{"formula": "HfMn2", "sg": "P63/mmc", "case": "-2% biaxial strain in the (11-20) plane", "expt.": "unstrained HfMn2 (P63/mmc): a = 4.995, c = 8.213 Å (diffraction)", "xc": "DFT (LDA)", "lattice constant a [Å]": 4.742, "lattice constant c [Å]": 7.793, "density [g/cm³]": 12.34, "mean distance to the nearest neighbour [Å]": 2.466, "shortest distance from Hf to its first shell of neighbours [Å]": 2.734, "longest distance from Hf to its first shell of neighbours [Å]": 2.954}
{"formula": "monoclinic W3Ge2Si4", "sg": "Cm", "case": "at 2 GPa", "xc": "DFT (r2SCAN)", "lattice constant a [Å]": 8.544, "lattice constant b [Å]": 3.239, "lattice constant c [Å]": 9.730, "density [g/cm³]": 10.79, "mean distance to the nearest neighbour [Å]": 2.599, "shortest distance from Si to its first shell of neighbours [Å]": 2.583}
{"formula": "EuO", "sg": "Fm-3m", "expt.": "a = 5.143 Å (slightly Eu-rich, nearly stoichiometric, X-ray powder diffraction), density 8.21 g/cm³", "xc": "DFT-PBE", "lattice constant a [Å]": 5.057, "density [g/cm³]": 8.628, "mean distance to the nearest neighbour [Å]": 2.528, "shortest distance from Eu to its first shell of neighbours [Å]": 2.528, "longest distance from Eu to its first shell of neighbours [Å]": 2.528}
{"formula": "rhombohedral ordered NiGe0.25Si0.75", "sg": "R3", "case": "-2.4% biaxial strain in the (0001) plane", "xc": "DFT (r2SCAN)", "lattice constant a [Å]": 6.208, "lattice constant c [Å]": 8.114, "density [g/cm³]": 7.205, "mean distance to the nearest neighbour [Å]": 2.331, "shortest distance from Ge to its first shell of neighbours [Å]": 2.422, "longest distance from Ge to its first shell of neighbours [Å]": 2.456}
{"formula": "monoclinic ordered W0.75Mo0.25Se1.5Te0.5", "sg": "Pm", "case": "-0.8% biaxial strain in the (001) plane", "xc": "PBE+D3(BJ)", "lattice constant a [Å]": 5.719, "lattice constant b [Å]": 3.307, "lattice constant c [Å]": 13.16, "density [g/cm³]": 9.184, "mean distance to the nearest neighbour [Å]": 2.560, "shortest distance from Se to its first shell of neighbours [Å]": 2.528}
{"formula": "HfZrN2", "sg": "P-6m2", "case": "+1.6% biaxial strain in the (0001) plane", "xc": "DFT-PBE", "lattice constant a [Å]": 3.222, "lattice constant c [Å]": 5.434, "density [g/cm³]": 10.12, "mean distance to the nearest neighbour [Å]": 2.297, "shortest distance from Hf to its first shell of neighbours [Å]": 2.291, "longest distance from Hf to its first shell of neighbours [Å]": 2.291}
{"formula": "NbWS2Se2", "case": "2D sheet, +1% uniaxial strain along a shortest lattice vector", "xc": "DFT-PBEsol", "lattice constant a [Å]": 3.328, "lattice constant b [Å]": 5.703, "mean distance to the nearest neighbour [Å]": 2.453, "height between the outermost atoms [Å]": 3.239, "shortest distance from W to its first shell of neighbours [Å]": 2.393, "longest distance from W to its first shell of neighbours [Å]": 2.546}
{"formula": "orthorhombic ordered Ta0.25Nb0.75Co3", "sg": "Pmm2", "case": "-1.2% uniaxial strain along [010]", "xc": "DFT-PBEsol", "lattice constant a [Å]": 4.113, "lattice constant b [Å]": 5.046, "lattice constant c [Å]": 8.883, "density [g/cm³]": 10.51, "mean distance to the nearest neighbour [Å]": 2.440, "shortest distance from Ta to its first shell of neighbours [Å]": 2.524}
{"formula": "R8 Si", "sg": "R-3", "case": "-2% biaxial strain in the (0001) plane", "expt.": "unstrained Si (Fd-3m): density 2.3283 g/cm³ (293 K)", "xc": "DFT-PBE", "lattice constant a [Å]": 9.252, "lattice constant c [Å]": 5.733, "density [g/cm³]": 2.634, "mean distance to the nearest neighbour [Å]": 2.345, "shortest distance from Si to its first shell of neighbours [Å]": 2.345, "longest distance from Si to its first shell of neighbours [Å]": 2.413}
{"formula": "orthorhombic Si5C3Ge2", "sg": "Imm2", "case": "+2% biaxial strain in the (001) plane", "xc": "DFT (r2SCAN)", "lattice constant a [Å]": 3.392, "lattice constant b [Å]": 17.35, "lattice constant c [Å]": 4.832, "density [g/cm³]": 3.757, "mean distance to the nearest neighbour [Å]": 2.023, "shortest distance from Ge to its first shell of neighbours [Å]": 2.290}
{"formula": "tetragonal OsTcO6", "sg": "P4/mmm", "xc": "DFT-PBEsol", "lattice constant a [Å]": 5.278, "lattice constant c [Å]": 3.726, "density [g/cm³]": 6.146, "mean distance to the nearest neighbour [Å]": 1.864, "shortest distance from Tc to its first shell of neighbours [Å]": 1.863, "longest distance from Tc to its first shell of neighbours [Å]": 1.868}
{"formula": "trigonal Mg2ZnO3", "sg": "P-3m1", "case": "+2.4% biaxial strain in the (0001) plane", "xc": "DFT (LDA)", "lattice constant a [Å]": 3.034, "lattice constant c [Å]": 7.125, "density [g/cm³]": 4.736, "mean distance to the nearest neighbour [Å]": 2.108, "shortest distance from Mg to its first shell of neighbours [Å]": 2.100, "longest distance from Mg to its first shell of neighbours [Å]": 2.117}
{"formula": "monoclinic In3Al3P4As2", "sg": "Cm", "case": "+0.8% biaxial strain in the (010) plane", "xc": "DFT-PBEsol", "lattice constant a [Å]": 15.15, "lattice constant b [Å]": 4.033, "lattice constant c [Å]": 9.737, "density [g/cm³]": 4.056, "mean distance to the nearest neighbour [Å]": 2.436, "shortest distance from P to its first shell of neighbours [Å]": 2.370}
{"formula": "monoclinic Ga2AlSbAs2", "sg": "Cm", "xc": "DFT (r2SCAN)", "lattice constant a [Å]": 13.66, "lattice constant b [Å]": 4.123, "lattice constant c [Å]": 5.824, "density [g/cm³]": 4.898, "mean distance to the nearest neighbour [Å]": 2.486, "β of the conventional cell [°]": 115.1}
{"formula": "orthorhombic Co3Ni5B4", "sg": "Amm2", "xc": "DFT-PBE", "lattice constant a [Å]": 4.236, "lattice constant b [Å]": 7.030, "lattice constant c [Å]": 7.036, "density [g/cm³]": 8.139, "mean distance to the nearest neighbour [Å]": 2.074, "shortest distance from Ni to its first shell of neighbours [Å]": 2.113}
{"formula": "orthorhombic NbRh", "sg": "Pmma", "case": "+2% uniaxial strain along [010]", "expt.": "NbRh (Pmma): a = 4.51, b = 2.813, c = 4.808 Å (diffraction, on the paper's own axes)", "xc": "DFT (r2SCAN)", "lattice constant a [Å]": 4.532, "lattice constant b [Å]": 2.868, "lattice constant c [Å]": 4.876, "density [g/cm³]": 10.26, "mean distance to the nearest neighbour [Å]": 2.736, "shortest distance from Nb to its first shell of neighbours [Å]": 2.736}
{"formula": "monoclinic ScTaO4", "sg": "Pc", "case": "+1% biaxial strain in the (010) plane", "xc": "DFT (r2SCAN)", "lattice constant a [Å]": 5.086, "lattice constant b [Å]": 5.048, "lattice constant c [Å]": 5.230, "density [g/cm³]": 7.260, "mean distance to the nearest neighbour [Å]": 1.991, "shortest distance from Sc to its first shell of neighbours [Å]": 2.076}
{"formula": "monoclinic ordered PtSi0.75Ge0.25", "sg": "Pm", "xc": "DFT (r2SCAN)", "lattice constant a [Å]": 5.671, "lattice constant b [Å]": 3.623, "lattice constant c [Å]": 6.013, "density [g/cm³]": 12.60, "mean distance to the nearest neighbour [Å]": 2.427, "β of the conventional cell [°]": 90.16}
{"formula": "wurtzite ZnSe", "sg": "P63mc", "expt.": "a = 4.003, c = 6.54 Å (single crystal), density 5.26 g/cm³ (wurtzite, 300 K)", "xc": "DFT-PBEsol", "lattice constant a [Å]": 3.979, "lattice constant c [Å]": 6.540, "density [g/cm³]": 5.345, "mean distance to the nearest neighbour [Å]": 2.441, "shortest distance from Zn to its first shell of neighbours [Å]": 2.441, "longest distance from Zn to its first shell of neighbours [Å]": 2.446}
{"formula": "monoclinic FeAs2P2", "sg": "C2/c", "xc": "DFT-PBE", "lattice constant a [Å]": 5.311, "lattice constant b [Å]": 10.81, "lattice constant c [Å]": 6.374, "β of the conventional cell [°]": 114.3}
{"formula": "orthorhombic Ga2NCl", "sg": "Pmn21", "xc": "rev-vdW-DF2", "lattice constant a [Å]": 3.102, "lattice constant b [Å]": 10.40, "lattice constant c [Å]": 4.411, "density [g/cm³]": 4.408, "mean distance to the nearest neighbour [Å]": 2.177}
{"formula": "tetragonal BaNi2GeSn", "sg": "I4mm", "case": "+2% uniaxial strain along [110]", "xc": "DFT-PBE", "lattice constant a [Å]": 4.416, "lattice constant c [Å]": 11.45, "density [g/cm³]": 6.638, "mean distance to the nearest neighbour [Å]": 2.627, "shortest distance from Ba to its first shell of neighbours [Å]": 3.470, "longest distance from Ba to its first shell of neighbours [Å]": 4.416}
{"formula": "wurtzite CdS", "sg": "P63mc", "case": "+2.4% biaxial strain in the (11-20) plane", "expt.": "unstrained CdS (greenockite, hexagonal, P63mc): density 4.82 g/cm³; unstrained CdS (hexagonal, P63mc): a = 4.136, c = 6.713 Å", "xc": "DFT-PBEsol", "lattice constant a [Å]": 4.179, "lattice constant c [Å]": 6.882, "density [g/cm³]": 4.731, "mean distance to the nearest neighbour [Å]": 2.540, "shortest distance from Cd to its first shell of neighbours [Å]": 2.540, "longest distance from Cd to its first shell of neighbours [Å]": 2.555}
{"formula": "orthorhombic W2MoO9", "sg": "Cmmm", "case": "+2% biaxial strain in the (010) plane", "xc": "DFT-PBE", "lattice constant a [Å]": 7.594, "lattice constant b [Å]": 12.79, "lattice constant c [Å]": 3.899, "density [g/cm³]": 5.329, "mean distance to the nearest neighbour [Å]": 1.927, "shortest distance from W to its first shell of neighbours [Å]": 1.913}
{"formula": "21R-SiC", "case": "-1.6% biaxial strain in the (0001) plane", "expt.": "unstrained SiC (21R, R3m): a = 3.08, c = 52.89 Å; unstrained SiC (moissanite (hexagonal), P63mc): density 3.2 g/cm³", "xc": "DFT-PBE", "lattice constant a [Å]": 3.046, "lattice constant c [Å]": 53.31, "density [g/cm³]": 3.265, "mean distance to the nearest neighbour [Å]": 1.872, "shortest distance from Si to its first shell of neighbours [Å]": 1.872, "longest distance from Si to its first shell of neighbours [Å]": 1.899}
{"formula": "graphite (C)", "sg": "P63/mmc", "expt.": "a = 2.47, c = 6.724 Å (2H graphite, X-ray powder diffraction), density 3.52 g/cm³ (hexagonal diamond (lonsdaleite, 2H), theoretical density from lattice constants)", "xc": "rVV10", "lattice constant a [Å]": 2.470, "lattice constant c [Å]": 6.764, "density [g/cm³]": 2.232, "mean distance to the nearest neighbour [Å]": 1.426, "shortest distance from C to its first shell of neighbours [Å]": 1.426, "longest distance from C to its first shell of neighbours [Å]": 1.426}
{"formula": "tetragonal Gd2Au2Ga6Si3", "sg": "I4mm", "xc": "PBE+U", "lattice constant a [Å]": 4.503, "lattice constant c [Å]": 25.03}
{"formula": "trigonal Cu2ZnSnO4", "sg": "P-3m1", "xc": "DFT-PBEsol", "lattice constant a [Å]": 3.247, "lattice constant c [Å]": 11.44, "density [g/cm³]": 5.963, "mean distance to the nearest neighbour [Å]": 1.886}
{"formula": "orthorhombic CoNiGe2", "sg": "Pmc21", "xc": "DFT-PBE", "lattice constant a [Å]": 3.428, "lattice constant b [Å]": 5.944, "lattice constant c [Å]": 5.299, "density [g/cm³]": 8.087, "mean distance to the nearest neighbour [Å]": 2.344, "shortest distance from Ni to its first shell of neighbours [Å]": 2.349}
{"formula": "orthorhombic GdMoC2", "sg": "Pnma", "xc": "PBE+U", "lattice constant a [Å]": 5.740, "lattice constant b [Å]": 3.455, "lattice constant c [Å]": 10.79}
{"formula": "monoclinic ordered Sn1.5GeSi0.5N4", "sg": "C2/m", "case": "+2% uniaxial strain along [001]", "xc": "DFT-PBEsol", "lattice constant a [Å]": 10.43, "lattice constant b [Å]": 6.052, "lattice constant c [Å]": 6.216, "density [g/cm³]": 6.685, "mean distance to the nearest neighbour [Å]": 1.994, "shortest distance from N to its first shell of neighbours [Å]": 1.951}
{"formula": "rhombohedral ordered Hf0.8Zr0.2N", "sg": "R-3m", "case": "at 15 GPa", "xc": "DFT-PBEsol", "lattice constant a [Å]": 3.130, "lattice constant c [Å]": 38.51, "density [g/cm³]": 13.34, "mean distance to the nearest neighbour [Å]": 2.207, "shortest distance from N to its first shell of neighbours [Å]": 2.190, "longest distance from N to its first shell of neighbours [Å]": 2.251}